PET-OMAD-S+D3(BJ) (machine-learned potential) run on triclinic HgGaBr4 (P-1) finished: ΔE_f = -0.90 eV/atom
r²SCAN run on orthorhombic Nb2WReS8 (Pmm2), Pmm2 chemical order, 0% hetero-pairs finished: average DOS within approximately ±0.4 eV of the Fermi level = 0.448 states/eV per atom
PBEsol+D3(BJ) run on Rb2ZnF2I2 (I4/mmm) finished: m_e* = 0.38 m₀
r²SCAN run on monoclinic Mn2Au4Pd3 (C2/m) (remark: not the ground state) finished: average volume per atom = 16.1 Å3/atom
r²SCAN run on orthorhombic BiPO4 (Cmcm) finished: average volume per atom = 14.2 Å3/atom; vs experiment: BiPO4 (P21/m): volume 13.44 Å³/atom (diffraction)
HSE06+D3(BJ) run on trigonal BiSBr (P3m1) finished: calculated band-gap energy = 2.32 eV; vs experiment: BiSBr (SbSI type, Pnma): band gap 1.88 eV
HSE06 run on monoclinic LiLa2NbO6 (P21/c) finished: average volume per atom = 12.9 Å3/atom
HSE06 run on NaAl2S3I (Cm) finished: calculated band-gap energy = 3.41 eV
SevenNet-l3i5+D3(BJ) (machine-learned potential) run on orthorhombic BaAgCuSe2 (Cmme) finished: ΔE_f = -0.84 eV/atom
r²SCAN run on Lu5Se4S (I4/mmm), -2% biaxial strain in the (001) plane finished: average volume per atom = 21.1 Å3/atom
r²SCAN run on tetragonal Zr2PdCu (P4/mmm), uniaxial [110] strain of -1% finished: average DOS within approximately ±0.2 eV of the Fermi level = 1.036 states/eV per atom, average electron speed at the Fermi level = 3.198 10⁵ m/s, energy difference ΔE with respect to the unstrained lattice = 0.325 meV/atom, longitudinal stress in uniaxial tension (+) or compression (−) = -0.797 GPa
r²SCAN run on hexagonal NbCu2 (P6/mmm) finished: average DOS within approximately ±0.2 eV of the Fermi level = 0.276 states/eV per atom, average electron speed at the Fermi level = 5.796 10⁵ m/s, Hill shear modulus = 88.52 GPa, Young's modulus (Voigt–Reuss–Hill average) = 228.3 GPa, second-order elastic constant C11 = 320.9 GPa, second-order elastic constant C12 = 115.1 GPa